Computed values

* WSeBr<sub>4</sub> [#79]: r2SCAN+D4 net moment 0.00 μB per atom
* magnesium niobium hydride MgNb<sub>2</sub>H<sub>4</sub> [#166]: r²SCAN density 5.24 g/cm³, cohesive energy 3.57 eV/atom, states at Fermi level 0.22 per eV per atom
* RbNbO3 [R3m]: GGA-PBEsol density 5.60 g/cm³
* LaB6 [Pm-3m]: PET-MAD, quasi-harmonic to first order (on a structure that the potential relaxed and DFT didn't) mean linear thermal expansion at 300 K by a learned potential 8.8 10⁻⁶/K, mean linear thermal expansion from 300 to 1000 K by a learned potential 11.3 10⁻⁶/K, mean Grüneisen parameter at 300 K by a learned potential 1.41, thermal expansion along a at 300 K by a learned potential 8.8 10⁻⁶/K, thermal expansion along b at 300 K by a learned potential 8.8 10⁻⁶/K, thermal expansion along c at 300 K by a learned potential 8.8 10⁻⁶/K [experiment: linear thermal expansion coefficient = 6.4 10⁻⁶/K (cubic, ceramic), linear thermal expansion coefficient = 6.4 10⁻⁶/K (mean from 293 K to between 773 and 1073 K, X-ray lattice constants)]
* samarium copper zinc arsenide SmCuZnAs<sub>2</sub> [#156]: HSE06 (remark: 4f levels left out) theoretical least direct gap 1.02 eV
* paralaurionite (PbOHCl): rev-vdW-DF2 density 6.10 g/cm³, energy above competing phases -23 meV/atom [experiment: density = 6.05 g/cm³ (paralaurionite, single crystal, 288 K, specific gravity)]
* cesium scandium telluride Cs<sub>5</sub>ScTe<sub>8</sub> [#82]: r2SCAN+rVV10 energy of formation -0.97 eV per atom
* AcSbTe [#129], wavelength: 633, thickness: 10: r2SCAN+rVV10, for the best-conducting or the mean polarisation energy of the lowest plasmon for the best-conducting or the mean polarisation 13.02 eV
* ordered Ba<sub>0.5</sub>Sr<sub>0.5</sub>Cd<sub>2</sub> [#44]: r2SCAN, from the optical spectrum plasma energy of the free electrons 3.14 eV
* intermetallic Nb<sub>5</sub>Pt<sub>3</sub> [#31]: r2SCAN, from the Fermi surface mean plasma frequency 2.27 eV
* barium mercury sulfide BaHgS<sub>2</sub> [#166]: HSE06 theoretical band gap 3.34 eV
* intermetallic SrAg<sub>4</sub>Cd<sub>2</sub> [#139]: PBEsol, Reuss's bound at 300 K Reuss bulk modulus at 300 K by PBEsol 66 GPa
* TlAlO2 [Fd-3m]: HSE06 net moment 0.00 μB per atom
* CdO<sub>2</sub>H<sub>2</sub> [#43]: r2SCAN+D4 volume 11.6 Å³ per atom [experiment: CdO2H2 (Cm): volume = 9.85 Å³/atom (diffraction)]
* sodium ruthenium oxide NaRuO<sub>4</sub> [#88]: r2SCAN+rVV10 net moment 0.00 μB per atom
* CaNbO3 [Pnma], wavelength: 633, thickness: 10: r2SCAN, from the optical spectrum plasma energy of the free electrons 3.66 eV
* B2Co2CuRh2 [#65]: r²SCAN density 9.55 g/cm³, energy above competing phases 160 meV/atom, cohesive energy 5.32 eV/atom, states at Fermi level 0.76 per eV per atom
* cerium thorium osmium boride CeThOs<sub>4</sub>B<sub>4</sub> [#22]: r²SCAN density 12.96 g/cm³, energy above competing phases -4 meV/atom, cohesive energy 7.28 eV/atom, states at Fermi level 0.55 per eV per atom
* Ru<sub>2</sub>PmCP [#63]: r²SCAN density 8.63 g/cm³, energy above competing phases -34 meV/atom, states at Fermi level 0.32 per eV per atom
* IrAs [Pnma]: r²SCAN net moment 0.00 μB per atom
* Tl2MgSe2 [P-3m1]: r²SCAN density 6.94 g/cm³, cohesive energy 3.01 eV/atom
* Sr2UN3Cl [P-6m2]: r²SCAN net moment 0.00 μB per atom
* lithium silver radium fluoride LiAgRa<sub>2</sub>F<sub>6</sub> [#225]: r²SCAN electronic permittivity 2.70
* PdGeS3 [C2/m]: HSE06 theoretical band gap 2.17 eV